RbMn2S4 in P2/m was studied in r2SCAN, where its ρ_calc equals 3.25 g/cm^3, its decomposition energy (negative if stable) equals 25 meV/atom, its cohesive energy equals 3.72 eV atom⁻¹ and its density of states at the Fermi level equals 0.46 per eV per atom.
T2-MgAl2C2 in P-3m1 was studied in evGW0 from r²SCAN, where its minimum direct band gap (evGW0) equals 4.17 eV.
Within r2SCAN, Ru2VSi in Fm-3m is found to have an atomic volume of 12.8 A^3/atom.
ThFe4Co in P-6m2 was studied in r2SCAN, where its atomic volume equals 15.2 A^3/atom.
Within Boltzmann equation in r²SCAN+rVV10, ordered MgTe0.75Se0.25 in Pmm2 is found to have a Wigner coherence term as a fraction of the total lattice thermal conductivity at 300 K (r2SCAN, Boltzmann transport) of 0.77 %, a lattice thermal conductivity anisotropy ratio κ_max/κ_min at 300 K (BTE, r2SCAN) of 1.16, a lattice thermal conductivity along the least conductive direction at 300 K (BTE, r2SCAN) of 9.43 W/mK, a r2SCAN Boltzmann-equation mean phonon linewidth relative to frequency at 300 K of 0.82 % and an isotropically averaged lattice contribution to the thermal conductivity at 300 K (vdW-corrected r2SCAN) of 9.95 W/mK.
AgCd2AlSe4 in I-42m was studied in HSE06, where its atomic volume equals 26.9 A^3/atom.
Ba3Nb2O7 in I4/mmm (temperature: 300) was studied in Boltzmann equation in PET-OMat, on a structure that the potential relaxed and DFT didn't (remark: without scattering by electrons or spins; metallic, and in good metals electrons carry most of the heat; the lattice part leaves out scattering by electrons, so may be too high), where its b-axis lattice thermal conductivity at 300 K (machine-learned interatomic potential, phonon BTE) equals 4.58 W/mK and its lattice thermal conductivity along [001] at 300 K obtained by solving the BTE with MLIP force constants equals 2.52 W/mK.
Within r²SCAN+U, Ba2VO4 in P2_1/c is found to have a min. optical phonon freq. of 55 cm⁻¹.
Within r2SCAN, the (010) surface of Nd2Rh3Al9 in Cmcm is found to have a surface formation energy of 1.68 J m⁻².
NiCuAl in P4mm was studied in r²SCAN, from the optical spectrum, where its Drude plasma frequency equals 6.30 eV.
NaLiAs2S4 in P1 was studied in r²SCAN+rVV10, where its magnetic moment equals 0.00 μB/atom.
CsCd in P-1 was studied in r²SCAN+rVV10, where its plasma frequency along the a axis equals 1.57 eV, its b-axis plasma frequency equals 2.20 eV, its ω_p,c equals 1.35 eV and its intraband plasma frequency maximised over crystal directions equals 2.22 eV.
Li4Ti3Sn2O12 in C2/c was studied in HSE06, where its theoretical min. direct gap equals 4.48 eV, its theoretical band gap with SOC equals 4.49 eV, its ρ_calc equals 4.30 g/cm^3 and its decomposition energy (negative if stable) equals 67 meV/atom.
strontium thioaluminate (SrAl2S4) in Cccm was studied in r²SCAN+rVV10, where its ρ_calc equals 2.75 g/cm^3, its decomposition energy (negative if stable) equals 10 meV/atom and its cohesive energy equals 4.80 eV atom⁻¹.
Within r²SCAN+U, ZnFe2O4 in Imma is found to have an atomic volume of 10.6 A^3/atom. Experiment gives ZnFe2O4 (Fd-3m) a volume of 10.74 Å³/atom (diffraction).
B2 ScRh(221) surface in Pm-3m was studied in r2SCAN, where its workfunction equals 3.41 eV.
Within r²SCAN+U, CaCo2O4(021) surface in Pmmn (spin-unpolarized) (remark: may be polar) is found to have a surface formation energy of 2.00 J m⁻².
The (010) surface of CaMgO2 in Pmmn was studied in r2SCAN, where its ionization energy equals 4.58 eV.
Within PBEsol, α-rhodium(III) oxide is found to have a theoretical band gap of 0.63 eV. When it is measured, the band gap is 1.4 eV (I).
SrIn2P2 in P6_3/mmc was studied in r2SCAN, where its e-ph coupling parameter for 0.1 doped holes per atom using the r²SCAN functional equals 0.50, its ω_log (r2SCAN, 0.1 holes/atom) equals 15.5 meV, its r2SCAN-based critical temperature for superconductivity in anisotropic theory under p-type doping of 0.1 holes per atom equals 2.2 K and its r2SCAN-calculated critical temperature for superconductivity at a hole doping level of 0.1 per atom equals 2.0 K.
Dy2NiReO6 in P2_1/c was studied in Boltzmann equation in r²SCAN+U, where its relative coherence contribution to the lattice thermal conductivity at 300 K (r2SCAN+U) equals 9.08 % and its mean phonon Γ/ω (r2SCAN+U, 300 K) equals 2.5 %.
trisodium phosphate (Na3PO4) in Pmn2_1 was studied in r2SCAN, where its E_f equals -2.37 eV atom⁻¹. When Na3PO4 (P-421c) is measured, the formation enthalpy is -1917.4 kJ/mol (298 K).
Within r2SCAN, Ho3IrB7 in Cmcm is found to have a G of 155 GPa and a modulus of elasticity in tension of 364 GPa.
MgMo2O4 in Fd-3m was studied in HSE06, on the structure from r²SCAN+U+rVV10, where its high-frequency relative permittivity equals 4.97.